When TiSiC₂ (P3m1) is calculated with PBE, the volume is 11.8 Å³/atom.

When SnGe₅C₂ (P3m1) is calculated with rev-vdW-DF2, the density of states within about 0.2 eV of the Fermi level is 0.389 states/eV per atom.

We ran LDA on K₅AgS₃ (P6̄2m) (remark: doubtful) and found that its hole mass (harmonic mean over directions) is 3.729 m_e.

When CdPbSe₂ (R3̄m) is calculated with LDA (remark: doubtful: the gap is so narrow that the bands may be inverted), the electron effective mass is 0.19 m_e.

When Ti₄CrBi₂ (I4/mcm) is calculated with PBE, the formation energy is -0.22 eV/atom.

When Cs (Im-3m) (-1.6% uniaxial strain along [001]) is calculated with PBEsol, the volume is 108.5 Å³/atom. Measurements on unstrained Cs (Im-3m) find a volume of 111.66 Å³/atom (78 K, diffraction).

When HfNiPb₅ (P4/mmm) is calculated with PBEsol, the volume is 24.8 Å³/atom.

When Ti₂SiGe (P6̄m2) (+2% biaxial strain in the (11-20) plane) is calculated with PBEsol, the volume is 17.1 Å³/atom.